Computed values

When AlPO4 (P3121) is measured, the volume is 12.86 Å³/atom (diffraction). aluminum phosphate (I-4) was studied in DFT-PBE, where its atomic volume equals 15.8 Å^3/atom.